Computed values

Mg2CdZnO4 in R3m | TASK | calculated minimum direct band gap: 2.848 eV
Mg3Zr4Al in P4/mmm | MACE-MPA-0 (machine-learned potential) | bulk elastic modulus: 85 GPa
2H-tungsten(IV) sulfide | PET-OMAD-S+D3(BJ) (machine-learned potential) | cell volume per atom: 16.5 Å³ per atom [experimental value: volume = 17.68 Å³/atom (diffraction)]
Ir3Zn in P4/mmm | rev-vdW-DF2 | lowest optical phonon frequency at Γ (imaginary shown as negative): 100.4 cm⁻¹
tetragonal YScV2O8 in I-4, (001)-plane biaxial strain: -0.75% | PET-MAD-S 1.6 (machine-learned potential) | ΔE vs. the undeformed cell: 1.165 meV/atom | half-trace of the in-plane stress tensor (compression negative): -2.261 GPa
monoclinic SbS2 in C2 | rVV10 | ⟨dNN⟩ (Sb site, 3-fold coordination): 2.698 Å
SnPb3Se2Te2 in R3m | r²SCAN | effective mass of electrons: 0.14 mₑ
cubic calcium hexafluoroplumbate(IV) in Fm-3m, external pressure of 4 GPa | evGW0@PBEsol | calculated energy band gap: 8.17 eV
trigonal Cs2Mg2Si2O7 in P-31m | MACE-MPA-0 (machine-learned potential) | Hill shear modulus: 54.29 GPa | isotropic Young's modulus in the Voigt–Reuss–Hill (VRH) scheme: 138.0 GPa | single-crystal elastic constant C11: 176.8 GPa | single-crystal elastic constant C12: 66.22 GPa | single-crystal elastic constant C13: 41.07 GPa | single-crystal elastic constant C33: 257.4 GPa
orthorhombic ordered Rh3As1.5P0.5 in Fmm2 | r²SCAN | cell volume per atom: 15.0 Å³ per atom
SnV2O6 in C2/c | HSE06 | cell volume per atom: 11.4 Å³ per atom
monoclinic Rb2Ra2S3 in C2/m | PBEsol | heat of formation: -1.51 eV atom⁻¹
CoAl4 in R-3m | EAM (force field) | lowest optical phonon frequency at Γ (imaginary shown as negative): 78.32 cm⁻¹
monoclinic MnNiP4 in P2/m | PBEsol+SOC | calculated energy band gap: 0.00 eV
cubic La6AlInC2 in Fm-3m | AM05 | cell volume per atom: 27.4 Å³ per atom
rhombohedral Pb2ZrNbO6 in R3m | HSE06 | cell volume per atom: 13.9 Å³ per atom
tetragonal Ti3Ru2Cu in P4/mmm | r²SCAN | lattice parameter along the a axis: 3.064 Å | lattice parameter c: 9.186 Å | density: 7.882 g/cm³ | mean nearest-neighbour distance: 2.646 Å
La2TeSeH2 in P-6m2 | r2SCAN+rVV10 | cell volume per atom: 21.2 Å³ per atom
tetragonal Ba4Hg in I4/m | PBEsol | density of electronic states g(E) within roughly 0.2 eV on either side of the Fermi level: 1.212 states/eV per atom
hexagonal SnSTe in P63mc | r2SCAN+rVV10 | cell volume per atom: 27.2 Å³ per atom
CrB-type niobium monoboride, (001)-plane biaxial strain: -0.8% | OFR2 | density of electronic states g(E) within roughly 0.2 eV on either side of the Fermi level: 0.228 states/eV per atom | mean magnitude of the group velocity on the Fermi surface: 6.004 10⁵ m/s | ΔE vs. the undeformed cell: 2.862 meV/atom | half-trace of the in-plane stress tensor (compression negative): -4.917 GPa
monoclinic Cu2ZnCdV2O8 in C2/m, (001)-plane biaxial strain: +4.5% | r²SCAN | lattice parameter along the a axis: 9.185 Å | cell parameter along the b axis: 6.065 Å | lattice parameter c: 6.143 Å | density: 5.190 g/cm³ | mean nearest-neighbour distance: 1.834 Å | smallest first-neighbour distance of zinc: 2.151 Å
orthorhombic BaO4IBr in Aea2 | PBEsol | total (electronic + ionic) dielectric constant: 8.0
cubic Y2Rh6BC in Fm-3m | MS1 | density of electronic states g(E) within roughly 0.2 eV on either side of the Fermi level: 0.574 states/eV per atom